Crystal & Symmetry & Case & Method & Remark & Volume [Å³ per atom] & experimental value \\
\hline
mercury arsenide (HgAs$_2$) & Fmmm, no. 69 & - & PET-MAD-S 1.6 (machine-learned potential) & - & 24.1 & - \\
zinc-blende gallium nitride & - & ε$_{biax}$ = -0.8% in the (001) plane & GFN1-xTB (tight binding) & - & 12.8 & unstrained GaN (P63mc): volume 11.52 Å³/atom (diffraction) \\
HfPtS2Se2 & P3m1 & - & rVV10 & - & 22.6 & - \\
CoSi$_2$ (cobalt disilicide) & I4/mcm, no. 140 & at 6 GPa & PET-OMAD-S (machine-learned potential) & - & 11.5 & CoSi2 (Fm-3m) at ambient pressure: volume 12.87 Å³/atom (diffraction) \\
V8Au & I4/mmm & - & DFT (r2SCAN) & - & 13.7 & - \\
InAl2BP4 & R3m & at 8 GPa & mBEEF & - & 18.0 & - \\
spinel zinc gallate & Fd$\bar{3}$m, no. 227 & - & PBEsol+D3(BJ) & - & 10.4 & - \\
BiInCs$_{2}$I$_{6}$ & No. 148 & - & PET-MAD-S 1.6+D3(BJ) (machine-learned potential) & - & 47.4 & - \\
TiCu intermetallic & Pmma, no. 51 & - & hybrid DFT (HSE06) & doubtful: it relaxed to a cell whose proportions differ from the given one's by over 8% & 14.5 & TiCu (P4/mmm): volume 14.08 Å³/atom (diffraction) \\
rock-salt barium oxide & - & at 8 GPa & TPSS & - & 19.5 & - \\
two-layer pseudowollastonite (CaSiO3) & C2/c & -1% biaxial strain in the (001) plane & rigid-ion Morse (force field) & - & 13.3 & unstrained CaSiO3 (C2/c): volume 13.27 Å³/atom (diffraction) \\
K$_2$GeH$_6$ & P$\bar{3}$m1, no. 164 & - & rMS-RPBEl & - & 15.1 & - \\
HfRuCoAl intermetallic & F$\bar{4}$3m, no. 216 & - & DFT-PBEsol & - & 14.1 & - \\
Au$_6$LiAg intermetallic & Cmmm, no. 65 & - & mBEEF & - & 16.4 & - \\
MgRuIrAl intermetallic & F$\bar{4}$3m, no. 216 & - & DFT (LDA) & - & 13.5 & - \\
lanthanum copper arsenide (LaCuAs) & P6$_3$/mmc, no. 194 & - & hybrid DFT (HSE06) & - & 21.5 & - \\
Al$_4$P$_3$As & R3m, no. 160 & - & OFR2 & - & 20.9 & - \\
TiAlRu2 & C2/m & - & DFT-PBEsol & - & 13.6 & - \\
Ti$_4$MoWAl$_6$ intermetallic & C2/m, no. 12 & uniaxially strained by +1.6% along [010] & DFT-PBEsol & - & 15.5 & - \\
MgScCuZn & F-43m & - & DFT-PBEsol & - & 16.3 & - \\
RbAu & Fm-3m & - & CHGNet 0.3.0 (machine-learned potential) & - & 44.7 & RbAu (Pm-3m): volume 34.41 Å³/atom (293 K, diffraction) \\
HfTa$_2$C$_2$Si & I4mm, no. 107 & - & HISS & - & 14.4 & - \\
barium calcium sulfide (BaCa$_2$S$_3$) & Immm, no. 71 & - & DFT-PBEsol & - & 26.6 & - \\
antiperovskite SnSr$_3$O & Pm$\bar{3}$m, no. 221 & ε$_{biax}$ = +2.4% in the (001) plane & DFT (LDA) & - & 26.5 & - \\
Ba4Cl3FAt4 & I-42m & - & PET-MAD-S 1.6+D3(BJ) (machine-learned potential) & - & 35.9 & - \\
CaIr2As2 & I4/mmm & - & DFT (r2SCAN) & - & 19.1 & - \\
AgCu intermetallic & R$\bar{3}$m, no. 166 & - & DFT (r2SCAN) & - & 14.5 & - \\
CdO & F-43m & - & vdW-DF-cx & - & 16.2 & CdO (Fm-3m): volume 12.94 Å³/atom (diffraction) \\
GaIn$_4$AsSb$_4$ & Imm2, no. 44 & ε$_{biax}$ = +2.4% in the (001) plane & PET-OMat-S (machine-learned potential) & - & 34.5 & - \\
lead cadmium tin sulfide (Pb$_2$CdSn$_2$S$_5$) & R$\bar{3}$m, no. 166 & ε$_{biax}$ = +1.5% in the (0001) plane & DFT (r2SCAN) & - & 24.9 & - \\
TaRuIrAl intermetallic & Pmmm, no. 47 & - & vdW-DF-cx & - & 14.8 & - \\
W3VSi2C6 & P3m1 & at 5 GPa & mBEEF & - & 11.4 & - \\